Simulation summary

crystal	symmetry	case	expt.	method	volume per atom [Å³/atom]
fluorite cadmium fluoride	Fm-3m, no. 225	under uniaxial strain of -2.25% in the [111] direction	unstrained CdF2 (Fm-3m): volume = 13.03 Å³/atom (diffraction)	rev-vdW-DF2	13.2